tetragonal Tc2K4NCl9 (#123); r²SCAN; magnetic moment per atom: 0.00 μB/atom
monoclinic Co2RbTeO6 (#5); r2SCAN+rVV10; enthalpy of formation: -1.40 eV atom⁻¹
BaP2N4 (P-31m); an estimate of Eu²⁺'s light (r2SCAN+U ΔSCF and a learned potential's force constants); estimated energy difference between the Eu(II) absorption and emission maxima: 0.21 eV; estimated Eu(II) PL linewidth at room temperature: 190 meV
rhombohedral Ni14Lu2As3 (#155); r²SCAN; calculated band gap: 0.00 eV
calcite-type VBO3; r2SCAN+U+rVV10; max. atomic moment: 1.60 μ_B; volume magnetization μ_0M: 0.52 T; energy of the lowest non-ferromagnetic order relative to the ferromagnetic state: 7 meV per magnetic atom [lab value: saturation moment per atom 0.362 μB (single crystal, static magnetisation)]
triclinic Ge3Sb2As2Te3 (#1); vdW-DF3-opt2; D_calc: 6.13 g/cc; decomposition energy ΔE_d (compound minus competing phases): 45 meV per atom
orthorhombic SnAuNa (#62); r²SCAN; volume per atom: 23.2 Å³/atom [lab value: volume 22.83 Å³/atom (diffraction)]
trigonal Cu2Ti2ScP4 (#164), non-spin-polarized; r²SCAN; enthalpy of formation: -0.96 eV atom⁻¹
cubic In2Pd3RhSm2 (#224); GGA-PBE; shear modulus: 18.7 GPa; modulus of elasticity: 53 GPa
orthorhombic Rh3Mn4Te4 (#38); r2SCAN+rVV10; D_calc: 7.77 g/cc; cohesion energy: 4.19 eV atom⁻¹; DOS at the Fermi level: 0.375 per eV per atom
monoclinic WCl5 (#12); r²SCAN; max. atomic moment: 0.56 μ_B; volume magnetization μ_0M: 0.07 T; energy of the lowest non-ferromagnetic order relative to the ferromagnetic state: 3 meV per magnetic atom
orthorhombic TaTlCs2S4 (#39); DD-r2SCANH with spin-orbit coupling; calculated band gap: 4.29 eV
SrBiO2Cl (Cmcm); an optimally tuned hybrid (PBE-based, with a spin-orbit correction); calculated direct–fundamental bandgap difference (optimally tuned hybrid functional): 0.07 eV
tetragonal CuCsO (#123); r²SCAN; enthalpy of formation: -0.94 eV atom⁻¹
monoclinic GeSb3AsTe4 (#8); r2SCAN+D4; enthalpy of formation: -0.06 eV atom⁻¹
tetragonal BiGdTe (#129); r²SCAN; magnetic moment per atom: 0.00 μB/atom
LiF (Pm-3n), no spin; GGA-PBE; calculated smallest direct gap: 6.67 eV [lab value: LiF (Fm-3m): optical gap 12.6 eV (lowest exciton)]
WO3 (P4/nmm); r2SCAN+rVV10; D_calc: 6.96 g/cc; decomposition energy ΔE_d (compound minus competing phases): 18 meV per atom; cohesion energy: 6.55 eV atom⁻¹ [lab value: WO3 (P21/c): density 7.16 g/cm³ (specific gravity), cohesive energy 2439.8 kJ/mol (atomisation enthalpy at 298 K)]
rhombohedral TiFe2MgO6 (#146); r2SCAN+U; enthalpy of formation: -2.43 eV atom⁻¹
Cs3Sb7 (R3m); r2SCAN+rVV10; D_calc: 4.23 g/cc; decomposition energy ΔE_d (compound minus competing phases): 108 meV per atom; cohesion energy: 2.49 eV atom⁻¹
monoclinic ReCa2NaH6 (#14); r²SCAN (remark: the crystal is unstable); H2 release energy: 0.44 eV per molecule
triclinic Mn3Li5F12 (#1); r2SCAN+U; max. atomic moment: 4.21 μ_B; volume magnetization μ_0M: 0.22 T; energy of the lowest non-ferromagnetic order relative to the ferromagnetic state: -15 meV per magnetic atom
LaMnNi4 (P6222); r²SCAN; D_calc: 8.04 g/cc; decomposition energy ΔE_d (compound minus competing phases): 28 meV per atom; cohesion energy: 4.54 eV atom⁻¹; DOS at the Fermi level: 0.57 per eV per atom
cubic TiOs2Si (#225); GGA-PBE; enthalpy of formation: -0.60 eV atom⁻¹